Simulation summary

| Formula | Space group | Case | experiment | Theory | Result |
|---|---|---|---|---|---|
| columbite CaNb2O6 | - | - | formation enthalpy = -2675.2 kJ/mol (298 K) | optB86b-vdW | E_f -3.06 eV per atom |
| Hg3AsS4Cl | P63mc | - | a = 7.451, c = 9.003 Å (hexagonal) | AM05 | unit cell dimension a 7.435 Å; c 9.828 Å |
| rubidium silver vanadium sulfide (Rb2AgVS4) | No. 70 | - | - | revTPSS | E_f -0.96 eV per atom |
| Bi2I4O13 | No. 19 | r²SCAN-relaxed geometry | - | G0W0 and the Bethe-Salpeter equation, for the lowest exciton, which may be dark or indirect | theoretical Eg^opt 4.46 eV |
| CdI2-type ZrSe2 | - | - | a = 3.8 Å (CdI2 type) | OFR2 | unit cell dimension a 3.764 Å; c 6.234 Å |
| barium erbium zinc oxide (BaEr2ZnO5) | No. 62 | - | volume = 13.72 Å³/atom (diffraction) | DFT-LDA | V/N 12.8 A^3/atom |
| kotoite (Mg3(BO3)2) | - | - | - | HSE06+D3 | E_f -2.82 eV per atom |
| marcasite-type FeSe2 | No. 58 | - | bulk modulus = 121.6 GPa (marcasite type (ferroselite), single crystal, 298 K, second-order Birch-Murnaghan fit to 46 GPa, X-ray diffraction under pressure) | DFT-LDA | compression modulus 149 GPa |
| C14 TiMn2 | - | - | volume = 13.38 Å³/atom (diffraction) | HSEsol | V/N 15.9 A^3/atom |
| cesium zinc tin selenide (Cs2ZnSn3Se8) | No. 19 | - | volume = 32.44 Å³/atom (293 K, diffraction) | r2SCAN0 | V/N 34.1 A^3/atom |
| Mo | No. 229 | - | shear modulus = 125.6 GPa, Young's modulus = 343 GPa (bcc), Poisson's ratio = 0.32, C11 = 463.7 GPa (bcc, 298 K), C12 = 176 GPa (bcc) | revPBE+D3 | rigidity modulus μ of the isotropic aggregate 137 GPa; orientation-averaged Young's modulus 355 GPa; orientation-averaged Poisson's ratio 0.293; C11 511 GPa; C12 174 GPa; C13 174 GPa |
| manganese zinc arsenide (Mn2ZnAs2) | No. 164 | - | a = 4.099, c = 6.572 Å (diffraction) | GGA-PBEsol | unit cell dimension a 3.792 Å; c 6.704 Å |